Simulation summary

| Crystal | Space group | System | Theory | Remark | Result | expt. |
|---|---|---|---|---|---|---|
| Al3GaO6 | R-3 | - | HSE06@PBE | - | calculated min. direct gap 6.341 eV | Al3GaO6 (alloy, R-3c): band gap = 7.88 eV (film, XPS energy-loss onset) |
| CdF4Mg | Cmmm | - | SevenNet-l3i5 (machine-learned potential) | without LO-TO splitting | top zone-centre optical mode 472 1/cm | - |
| GST | Cm | biaxial ε∥ = +2%, (001) plane | DFT-PBE | - | lattice constant a 13.94 Å; lattice parameter b 6.240 Å; lattice constant c 9.749 Å; density 5.693 g/cm³; mean nearest-neighbour distance 2.848 Å; d_min(Sb–first shell) 2.890 Å | unstrained Ge2Sb2Te5 (trigonal, P-3m1): density = 6.441 g/cm³ (X-ray density) |
| AsAuBiF | P3m1 | - | PET-MAD-S 1.6 (machine-learned potential) | doubtful: it includes the strain energy of another functional's geometry | E_f -0.5 eV atom⁻¹ | - |
| Mg3O8Si2Zn | R-3m | - | HSE06@PBE | - | calculated band gap 5.5 eV | - |
| Li2O7PbSb2 | I4/mmm | - | DFT-PBEsol | - | E_f -1.6 eV atom⁻¹ | - |
| kagome LuMn6Sn6 | P6/mmm | - | RPBE | - | electronic DOS in a window of about ±0.4 eV centered on the Fermi energy 0.581 states/eV per atom; near-EF spin polarization -17.80 %; maximum spin magnetic moment on a single atom 2.378 μB | ordered moment = 2.14 μB (for Mn, 2 K, neutron diffraction) |
| Co3PtSi4 | R3 | - | DFT-r2SCAN | - | volume 11 A^3/atom | - |
| cubic perovskite lanthanum aluminate | - | biaxial ε∥ = +0.75%, (001) plane | BLYP+D4 | without LO-TO splitting | top zone-centre optical mode 669 1/cm | - |
| layered lithium cobalt oxide | R-3m | uniaxially strained by +1% along [0001] | PET-OMAD-S (machine-learned potential) | without LO-TO splitting | top zone-centre optical mode 592 1/cm | unstrained LiCoO2 (R-3m): highest zone-centre phonon = 594 cm⁻¹ (powder, Raman mapping) |
| GaO6SbSr2 | Fm-3m | biaxial ε∥ = -1%, (110) plane | DFT-PBEsol | - | density 6.363 g/cm³; mean nearest-neighbour distance 2.115 Å; d_min(O–first shell) 1.938 Å; distance from O to its farthest first-shell neighbor 1.971 Å; perpendicular strain ε⊥ along the (110) normal 0.658 % | unstrained GaO6SbSr2 (tetragonal, I4/m): density = 6.22 g/cm³ |
| AsGa2Sb | P-4m2 | fixed In2AsSb cell | DFT (LDA) | - | Hill-averaged shear modulus GH 26.40 GPa; Young's modulus E in the Hill approximation 55.38 GPa; elastic stiffness c11 58.10 GPa; elastic stiffness c12 -2.91 GPa; elastic stiffness c13 5.74 GPa; elastic stiffness c33 50.78 GPa | - |
| NiPdSi | P-62m | - | PET-OMat-S (machine-learned potential) | - | volume 13 A^3/atom | - |
| Hf2LaO7Sc | C2 | - | DFT-PBEsol | - | d_min(O–first shell) 1.952 Å; distance from O to its farthest first-shell neighbor 2.278 Å | - |
| SiSn | P63mc | - | CHGNet 0.3.0 (machine-learned potential) | without LO-TO splitting | top zone-centre optical mode 299 1/cm | - |
| PtZn | P63/mmc | - | PET-OMAD-S (machine-learned potential) | - | lowest zone-centre optic mode frequency (negative when imaginary) 111.9 1/cm | - |